InGa2P2As (#44) was studied in PBEsol, where its formation energy equals -0.29 eV/atom. Within PBEsol, rutile VO2 (+1.2% biaxial strain in the (110) plane) is found to have a density of states within about 0.2 eV of the Fermi level of 0.519 states/eV per atom, a spin polarisation near the Fermi level of 91.26 %, a largest spin moment on one atom of 0.832 μB and a mean in-plane stress, positive in tension of 7.078 GPa. Within PBEsol, ScGaGeSiO7 (#1) (-2% biaxial strain in the (001) plane) is found to have a lowest optical phonon at the zone centre (negative if imaginary) of 118.0 cm⁻¹, a mean electronic relative permittivity of 3.755 and a long-wavelength refractive index (mean over directions) of 1.938. Within r2SCAN, the cesium lanthanum zirconium oxide CsLaZr2O6 (#38) (-3% uniaxial strain along [010]) is found to have a hole mass (harmonic mean over directions) of 1.381 m_e, an energy relative to the unstrained cell of 9.690 meV/atom and a uniaxial stress, positive in tension of -7.078 GPa. wurtzite AlP (+1% uniaxial strain along [11-20]) was studied in PBEsol, where its volume equals 20.6 Å³/atom. ZnSn5O6 (Cm) (at 10 GPa) was studied in PBE+D3(BJ), where its volume equals 14.4 Å³/atom. Pb2Sn2N3F3 (Pmmm) was studied in HSE06, where its calculated band gap equals 0.72 eV. ordered W0.5Mo0.5Se2 (#187) (at 4.5 GPa) was studied in optB88-vdW, where its calculated smallest direct gap equals 1.319 eV. Experiment gives W0.5Mo0.5Se2 (alloy, P63/mmc) at ambient pressure a smallest direct gap of 1.56 eV (optical absorption at room temperature). Within revPBE, the indium scandium aluminum oxide In2ScAlO4 (#164) is found to have a formation energy of -2.15 eV/atom. Within r2SCAN, the cadmium tin oxide CdSnO3 (#12) (+2.4% uniaxial strain along [010], other dimensions held) is found to have a mean distance to the nearest neighbour of 2.059 Å, a shortest distance from Sn to its first shell of neighbours of 1.990 Å and a longest distance from Sn to its first shell of neighbours of 2.274 Å. alpha-CaGe2 (+3% biaxial strain in the (0001) plane, other dimensions held) was studied in PBEsol, where its mean distance to the nearest neighbour equals 2.740 Å, its shortest distance from Ge to its first shell of neighbours equals 2.602 Å and its longest distance from Ge to its first shell of neighbours equals 2.602 Å. Within PBE, a 2D form of HfSSe (+1.6% uniaxial strain along a shortest lattice vector, other dimensions held) is found to have a calculated smallest direct gap of 0.899 eV. Within LDA, body-centered cubic Al (remark: doubtful: it includes the strain energy of another functional's geometry) is found to have an energy relative to the fcc structure of 110.2 meV/atom. Zn5Hg2SeTe6 (Imm2) was studied in PBE (remark: doubtful: the gap is so narrow that the bands may be inverted), where its hole mass (harmonic mean over directions) equals 0.368 m_e. Within PBE, the manganese iron germanide MnFeGe2 (#4) (+1.6% uniaxial strain along [100]) is found to have a density of states within about 0.2 eV of the Fermi level of 0.708 states/eV per atom, a spin polarisation near the Fermi level of -61.29 %, a largest spin moment on one atom of 2.007 μB, an energy relative to the unstrained cell of 2.074 meV/atom and a uniaxial stress, positive in tension of 3.083 GPa. Within PW91, D022 NbNi3 is found to have a volume of 12.4 Å³/atom. Experiment gives it a volume of 12.14 Å³/atom (diffraction). the cadmium nitride CdN4 (#12) was studied in PBEsol, where its density equals 5.164 g/cm³, its mean distance to the nearest neighbour equals 1.527 Å, its lattice constant a equals 6.446 Å, its lattice constant b equals 3.876 Å, its lattice constant c equals 4.424 Å and its β of the conventional cell equals 101.5 °. orthorhombic La2Ti2O7 (#36) (+1.5% shear strain between [001] and [100]) was studied in PBE, where its mean distance to the nearest neighbour equals 1.980 Å, its shortest distance from O to its first shell of neighbours equals 1.777 Å and its longest distance from O to its first shell of neighbours equals 2.008 Å. Within PBE+D2, a 2D form of indium sulfide InS (+1.6% uniaxial strain in its plane, at right angles to a shortest lattice vector, other dimensions held) is found to have an ionization potential of 6.31 eV. WSSe (#164) (+1.2% biaxial strain in the (0001) plane) was studied in PBE+D3(BJ), where its strain normal to the (0001) plane equals -0.412 %. InB3O6 (#5) (on the lattice of BiB3O6) was studied in PBE, where its calculated smallest direct gap equals 2.116 eV. Within r2SCAN+rVV10, ScGeBi3Se7 (#156) (+3.6% shear strain between [0001] and [11-20]) is found to have a mean distance to the nearest neighbour of 2.791 Å, a shortest distance from Ge to its first shell of neighbours of 2.790 Å and a longest distance from Ge to its first shell of neighbours of 2.842 Å. Within PET-MAD-S 1.6 (machine-learned potential), Ag3In intermetallic (#221) (on the lattice of Mg3In) is found to have a lowest optical phonon at the zone centre (negative if imaginary) of 50.68 cm⁻¹. Within PBE, MnFe2PdNi8 intermetallic (#99) (+0.75% uniaxial strain along [001]) is found to have a lattice constant a of 3.596 Å, a lattice constant c of 10.81 Å, a density of 8.818 g/cm³, a mean distance to the nearest neighbour of 2.516 Å, a shortest distance from Pd to its first shell of neighbours of 2.543 Å and a longest distance from Pd to its first shell of neighbours of 2.603 Å.